First-principles data

Calculations on InBN2 (P3m1) with LAK yield a computed band gap of 1.3 eV. Calculations on a 2D sheet of SnPtTe<sub>4</sub> with WC yield a work function of 4.8 eV. With EAM (force field), we obtain for rhombohedral Fe<sub>2</sub>Co<sub>2</sub>Ni (R3m) a bulk modulus of 146 GPa. With PBE, we obtain for B27 iron monoboride ((001)-plane biaxial strain: +2%, cell clamped out of plane) a mean distance to the nearest neighbour of 1.978 Å, a shortest distance from B to its first shell of neighbours of 1.812 Å and a longest distance from B to its first shell of neighbours of 1.812 Å. With PBEsol+D3, we obtain for Pb2HgI6 (P3m1) a hole mass (harmonic mean over directions) of 0.543 m_e. With LDA, we obtain for ZnSc<sub>2</sub>O<sub>4</sub> spinel a volume of 11 Å³ per atom. With SevenNet-l3i5 (machine-learned potential), we obtain for Na2TiWO6 (R3) a volume of 12 Å³ per atom. Calculations on cubic PbSrHfNbO<sub>6</sub> (F-43m) (under biaxial strain of -0.5% in the (001) plane) with PBEsol yield a density of 8.246 g/cm³, a mean distance to the nearest neighbour of 2.177 Å, a shortest distance from Hf to its first shell of neighbours of 2.049 Å, a longest distance from Hf to its first shell of neighbours of 2.065 Å and a strain normal to the (001) plane of 0.272 %. Calculations on NiO (R-3m) (+2% uniaxial strain along [11-20]) with PBEsol yield a mean transverse strain of -0.747 %. With PBEsol, we obtain for rock-salt barium monotelluride (Fm-3m) (uniaxially strained by +1.2% along [001]) a volume of 42 Å³ per atom. In experiments on unstrained BaTe (Fm-3m), the volume is 42.62 Å³/atom (diffraction). Calculations on orthorhombic Al<sub>2</sub>O<sub>3</sub> (aluminium oxide) (Cmc2<sub>1</sub>) with PBEsol yield a lowest optical phonon at the zone centre (negative if imaginary) of 153.1 cm⁻¹ and a mean electronic relative permittivity of 2.580. In experiments on Al2O3 (phase not stated), the electronic permittivity is 3.1 (from n squared). Calculations on cubic BaCl2 (Fm-3m) with HSE06@PBE yield a computed smallest direct gap of 6.864 eV. Calculations on Sc2O2S (P63/mmc) (+0.5% uniaxial strain along [1-100]) with rSCAN yield a computed smallest direct gap of 3.126 eV. With rigid-ion Morse (force field), we obtain for ZrO2 (P42/nmc) (+2% uniaxial strain along [001]) (remark: doubtful) a lowest optical phonon at the zone centre (negative if imaginary) of 415.2 cm⁻¹. Calculations on monoclinic Mo<sub>2</sub>O<sub>3</sub>S<sub>3</sub> (C2/m) (at 5 GPa) with LDA yield a density of states within about 0.2 eV of the Fermi level of 0.343 states/eV per atom. With PBE, we obtain for beta-manganese(II) pyrovanadate (C2/m) (uniaxially strained by +2.4% along [010]) a largest spin moment on one atom of 4.136 μB, an energy relative to the unstrained cell of 1.754 meV/atom and a uniaxial stress, positive in tension of 1.947 GPa. As measured, unstrained Mn2V2O7 (alpha, triclinic, P-1) has an ordered moment of 5.19 μB (single crystal, for Mn, 4 K, single-crystal neutron diffraction refinement).